Calculated properties

| formula | space group | case | method | average volume per atom [Å³ per atom] | observed |
|---|---|---|---|---|---|
| CaMg2Pb | No. 123 | - | PET-MAD-S 1.6 (machine-learned potential) | 27.8 | - |
| B2 HgLi | - | -0.75% uniaxial strain parallel to [110] | PET-OMat-S (machine-learned potential) | 18.4 | unstrained HgLi (Pm-3m): volume = 17.76 Å³/atom (diffraction) |
| NbO4Zr | No. 125 | - | MACE-MPA-0 (machine-learned potential) | 11.5 | - |
| C4NbTa2Ti | No. 10 | - | PBE | 11.0 | - |
| AlMo6Pt | No. 200 | +1% uniaxial strain parallel to [001] | SevenNet-0 (machine-learned potential) | 15.7 | - |
| β-thorium diarsenide | - | - | r2SCAN | 24.2 | volume = 23.86 Å³/atom (diffraction) |
| CsBr (cesium bromide) | No. 194 | - | PBEsol | 57.7 | - |
| hexagonal boron nitride | - | +1.5% uniaxial strain parallel to [0001] | LDA | 8.7 | unstrained BN (P63/mmc): volume = 9.04 Å³/atom (diffraction) |